First-principles data

With BEEF-vdW, we obtain for Cs2MoOBr5 [I4mm] a hole conductivity effective mass (directional harmonic mean) of 2.539 m0 and a highest spin moment of any atom of 0.836 μ_B. Calculations on MoS2Te2Ti [P-6m2] (under biaxial strain of +2.25% in the (0001) plane, other dimensions fixed) with rev-vdW-DF2 yield a net spin moment of 0.04 Bohr magnetons per atom. Calculations on C2As2F12N2Te4 [P21/c] (at 4 GPa) with rVV10 (remark: doubtful) yield a hole conductivity effective mass (directional harmonic mean) of 1.619 m0. With DFT-PBEsol, we obtain for the calcium scandium ruthenium oxide Ca2ScRuO6 [C2/m] a volume of 11.8 Å³ per atom. Calculations on C7H6N4Te [P-1] with r²SCAN+D3(BJ) yield a calculated lowest direct bandgap of 1.742 eV. With r²SCAN+D3(BJ), we obtain for C2H6Cl2SO [P21] a distance from hydrogen to the closest atom in its first coordination shell of 1.086 Å and a longest H–neighbour distance in the first coordination sphere of 1.090 Å. Calculations on the barium platinum germanide BaPtGe2 [R-3m] with DFT (LDA) (remark: doubtful: it includes the strain energy of another functional's geometry) yield a ΔE_f of -0.73 eV atom⁻¹. Calculations on C2H6Mg [P21/c] with rVV10 (remark: doubtful) yield a hole conductivity effective mass (directional harmonic mean) of 2.039 m0. Calculations on the Ag-Cu compound Ag5Cu3 [Amm2] with BEEF-vdW yield a density of states N(E) averaged over approximately E_F ± 0.2 eV of 0.266 states/eV per atom. With DFT (r2SCAN), we obtain for AlHfInMgO6 [R3] a c33 of 280.0 GPa, a c44 of 79.04 GPa, a VRH Poisson's ratio of 0.298, a polycrystalline P-wave velocity of 6.802 km/s, a polycrystalline shear wave velocity of 3.651 km/s and a Debye temperature from elastic wave velocities of 546.3 K. Calculations on the Pt-Ag-Au compound Pt6AgAu [P4/mmm] with DFT (r2SCAN) yield a density of states N(E) averaged over approximately E_F ± 0.2 eV of 0.880 states/eV per atom. With DFT-PBEsol, we obtain for the Hf-Pt-Au compound Hf5Pt4Au [P4/mmm] a c33 of 195.1 GPa, a c44 of 48.87 GPa and a VRH Poisson's ratio of 0.430. As measured, BaGe2 (I41/amd) has a volume of 27.76 Å³/atom (diffraction). With DFT-PBEsol, we obtain for barium digermanide [I4/mmm] a volume of 25.1 Å³ per atom. With DD-r²SCANH, we obtain for LuNO2Zr [I212121] (pressurized to 8 GPa) a calculated lowest direct bandgap of 4.425 eV. Calculations on the titanium iridium boride TiIr2B4 [Immm] with DFT (r2SCAN) (remark: doubtful: it includes the strain energy of another functional's geometry) yield a ΔE_f of -0.53 eV atom⁻¹. Calculations on cubic potassium cadmium fluoride with SevenNet-l3i5 (machine-learned potential) yield a ΔE_f of -2.48 eV atom⁻¹. Calculations on B3 titanium monocarbide with rSCAN (remark: doubtful: it includes the strain energy of another functional's geometry) yield an energy difference ΔE vs. the rock salt (B1) structure of 687.9 meV/atom. With DFT-PBEsol, we obtain for CdHg3S2Se2 [Cmm2] an arithmetic mean of the Voigt and Reuss shear moduli of 14.82 GPa, a Young's modulus (Voigt–Reuss–Hill average) of 40.83 GPa, a VRH Poisson's ratio of 0.378, a polycrystalline P-wave velocity of 3.241 km/s, a polycrystalline shear wave velocity of 1.436 km/s and a Debye temperature from elastic wave velocities of 160.7 K. Calculations on Cs2Rb2KCuSb2 [R-3m] with evGW0@r²SCAN yield a calculated E_g of 1.73 eV. Calculations on L12 Pd3Ti with EAM (force field) yield a polycrystalline P-wave velocity of 4.401 km/s, a polycrystalline shear wave velocity of 1.871 km/s and a Debye temperature from elastic wave velocities of 251.4 K. With HSEsol, we obtain for purple plague (AuAl2) [Fm-3m] (+1% (111) biaxial strain) a density of states N(E) averaged over approximately E_F ± 0.2 eV of 0.261 states/eV per atom and a Fermi-surface average of v_F of 12.57 10⁵ m/s. In the lab, unstrained GdH3 (P-3c1) shows a volume of 10.13 Å³/atom (diffraction). Calculations on GdH3 [P63/mmc] (+2% biaxial strain in the (0001) plane) with PET-OMat-S (machine-learned potential) yield a volume of 10.5 Å³ per atom. Calculations on the cesium calcium zinc sulfide Cs2CaZn2S4 [C2/m] (+2% [010] uniaxial strain, lateral dimensions fixed) with DFT-PBEsol yield a hole conductivity effective mass (directional harmonic mean) of 0.839 m0, a total energy per atom referenced to zero strain of 2.127 meV/atom and a σ (uniaxial, tension positive) of 1.303 GPa. With HISS, we obtain for the Co-Cu-In compound CoCuIn [I4mm] (pressurized to 4 GPa) a density of states N(E) averaged over approximately E_F ± 0.2 eV of 0.229 states/eV per atom and a Fermi-surface average of v_F of 9.726 10⁵ m/s. Calculations on niobium disulphide [Pa-3] with r²SCAN+rVV10 (remark: doubtful: it includes the strain energy of another functional's geometry) yield a relative energy vs. the R3m polymorph of 393.7 meV/atom. With DFT-PBEsol, we obtain for the Ni-Cu-Al compound Ni3CuAl4 [Pmmm] a density of states N(E) averaged over approximately E_F ± 0.2 eV of 0.336 states/eV per atom. Calculations on the magnesium mercury sulfide MgHg4S5 [P3m1] with hybrid DFT (HSE06) yield a calculated E_g of 0.75 eV. Calculations on the iridium boride Ir2B3 [P63/mmc] (constrained to the Co2B3 lattice) with DFT (r2SCAN) yield a density of states N(E) averaged over approximately E_F ± 0.2 eV of 0.203 states/eV per atom. With TASK, we obtain for the Nb-Sn compound Nb3Sn2 [P4/mbm] a density of states N(E) averaged over approximately E_F ± 0.2 eV of 0.635 states/eV per atom. Calculations on the lead tin sulfide Pb5Sn2S7 [C2/m] (pressurized to 2 GPa) with DFT-PBEsol yield a reflectivity R(λ = 589 nm) of 51.02 %, an index of refraction at 589 nm of 5.013, an extinction coefficient κ (λ = 589 nm) of 2.187, an index of refraction at 193 nm of 0.994 and an extinction coefficient κ (λ = 193 nm) of 1.670. Calculations on As2Ga2In3Sb3 [R3m] with SevenNet-l3i5 (machine-learned potential) (remark: without LO-TO splitting) yield a highest optical phonon frequency at Γ of 194 cm^-1. Calculations on AuBr2ClNa2Rb2 [P2/m] with hybrid DFT (HSE06) yield a calculated lowest direct bandgap of 3.025 eV.